DFT results

LAK run on ordered CdSe₀.₅Te₀.₅ (P4/nmm), under uniaxial strain of +3% in the [100] direction, other dimensions fixed finished: calculated E_g = 0.00 eV
SCAN run on KBe₂BO₃Cl₂ (R32) finished: calculated minimum direct energy gap = 6.338 eV
GGA-PBEsol run on ordered Mo₀.₂₅W₀.₇₅Rh₂ (Cm), Cm configuration finished: mean density of states in a window of roughly ±0.4 eV centred on E_F = 0.739 states/eV per atom
HSE06 run on W₂Si (P3̄1m) finished: mean density of states in a window of roughly ±0.2 eV centred on E_F = 0.287 states/eV per atom
r²SCAN+D3(BJ) run on C₁₈H₁₂F₄ (P1̄), under uniaxial strain of +2% in the [010] direction, other dimensions fixed finished: calculated E_g = 1.58 eV
BEEF-vdW run on FeCo₂Ga (Fm3̄m), at a pressure of 6 GPa finished: calculated E_g = 0.00 eV [measured: FeCo2Ga (Fm-3m) at ambient pressure: band gap 0 eV (metallic, no gap)]
MS0 run on CdInGaGeN₄ (I4̄), uniaxially strained by -3% along [100] finished: electron band mass = 0.09 mₑ
r²SCAN run on Fe4CoAl2 (R-3m) finished: mean density of states in a window of roughly ±0.2 eV centred on E_F = 0.635 states/eV per atom, spin polarization ratio near the Fermi energy = -37.75 %, largest local magnetic moment (spin contribution) = 2.549 μ_B
r²SCAN+D3(BJ) run on C30H18 (C2/c), at 8 GPa finished: harmonic mean of the directional hole effective masses = 0.886 mₑ
HSE06 run on Cr₄AgZnTe₈ (F4̄3m) finished: total magnetic moment per atom = 0.82 μB/atom
r²SCAN run on ordered In₀.₂₅Al₀.₇₅Sb₀.₂₅As₀.₇₅ (P3m1) finished: elastic constant C13 = 31.14 GPa, elastic constant C33 = 140.4 GPa, elastic constant C44 = 28.45 GPa, Poisson's ratio ν_H in the Hill approximation = 0.268, hardness (Vickers, empirical estimate) = 5.363 GPa, isotropic aggregate V_P = 5.069 km s⁻¹
LDA run on NbCo₃Ge₂ (P4/mmm) (remark: doubtful: the smearing may have much effect on the result) finished: spin polarization ratio near the Fermi energy = -2.29 %, largest local magnetic moment (spin contribution) = 0.147 μ_B
r²SCAN run on PdInF6 (P-1), -1.2% uniaxial strain along [100] finished: a-axis length = 4.972 Å, unit cell dimension b = 5.085 Å, c-axis lattice parameter = 5.568 Å, density = 5.156 g/cc, mean nearest-neighbor separation = 1.995 Å, minimum distance from Pd to its nearest neighbors = 1.965 Å
GGA-PBEsol run on RbBe₄As₃ (P4/mmm) finished: cell volume per atom = 17.7 Å3/atom
GGA-PBEsol run on Pb₇Se₆Te (C2/m) (remark: doubtful: the gap is so narrow that the bands may be inverted) finished: harmonic mean of the directional hole effective masses = 0.097 mₑ
HISS run on Mn₃Fe₂Ni₂ (Imm2), at a pressure of 15 GPa finished: total magnetic moment per atom = 2.34 μB/atom
r²SCAN run on Ga₅N₂P₂As (C2), C2 configuration finished: cell volume per atom = 16.7 Å3/atom
r²SCAN+rVV10 run on L12 Fe₃Pt, uniaxially strained by +4.5% along [110] finished: total magnetic moment per atom = 2.32 μB/atom [measured: unstrained Fe3Pt (Cu3Au type, Pm-3m): saturation moment per atom 2.24 μB (0 K, ordered state)]
revPBE0 run on Ne (Im3̄m), ε_biax = +2% in the (001) plane finished: calculated E_g = 15.78 eV [measured: unstrained Ne (solid, Fm-3m): band gap 21.58 eV]
rVV10 run on VMnFeGa (F4̄3m), under uniaxial strain of +3.6% in the [111] direction, other dimensions fixed finished: mean density of states in a window of roughly ±0.2 eV centred on E_F = 0.716 states/eV per atom, Fermi velocity averaged over the Fermi surface = 1.788 10⁵ m/s, spin polarization ratio near the Fermi energy = -87.41 %, largest local magnetic moment (spin contribution) = 0.925 μ_B, magnetocrystalline anisotropy energy E_MCA (positive favors an easy axis) = 0.006 meV atom⁻¹, MAE density (easy axis if positive) = 0.074 MJ/m³
r²SCAN run on SrPbW₂Se₈ (I4̄) finished: harmonic mean of the directional hole effective masses = 1.006 mₑ
GGA-PBEsol run on Y₆UO₁₂ (R3̄) finished: cell volume per atom = 13.8 Å3/atom
GGA-PBEsol run on 4H-GeC (P6₃mc), under uniaxial strain of -4.5% in the [0001] direction, other dimensions fixed finished: ε_s = 10.7
TPSS run on Ti2CN (P3m1) finished: mean density of states in a window of roughly ±0.4 eV centred on E_F = 0.356 states/eV per atom